Na2GaBO4 [I-4, tetragonal], spin-restricted
functional: r²SCAN
average volume per atom: 11 A^3/atom

Zn3Ta2O8 [C2/c]
functional: r2SCAN+rVV10
average volume per atom: 12 A^3/atom
expt.: volume 12.26 Å³/atom (diffraction)

SrSn2O3 [Pcca, orthorhombic]
functional: optB86b-vdW
average volume per atom: 23 A^3/atom

BeZnSi2P4 [I-4, tetragonal]
functional: HSE06
average volume per atom: 18 A^3/atom

zinc chromite (ZnCr2O4) [Fd-3m, cubic]
functional: r2SCAN+rVV10
average volume per atom: 10 A^3/atom
expt.: volume 10.32 Å³/atom (298 K, diffraction)

Cs4SrBr6 [R-3c, rhombohedral]
functional: r2SCAN+rVV10
average volume per atom: 42 A^3/atom

PrPdIn [P-62m]
functional: r²SCAN
average volume per atom: 24 A^3/atom

Al35ZrN36 [P3m1, trigonal]
functional: r²SCAN
average volume per atom: 11 A^3/atom

Ru3Ir [Fm-3m, cubic]
functional: r²SCAN
average volume per atom: 15 A^3/atom

MgGa2GeN4 [I-42m, tetragonal]
functional: r²SCAN
average volume per atom: 12 A^3/atom

Zr18Ta18C27O [C2/m], no spin
functional: r²SCAN
average volume per atom: 13 A^3/atom

SrCaO2 [R-3m, rhombohedral]
functional: r²SCAN
average volume per atom: 15 A^3/atom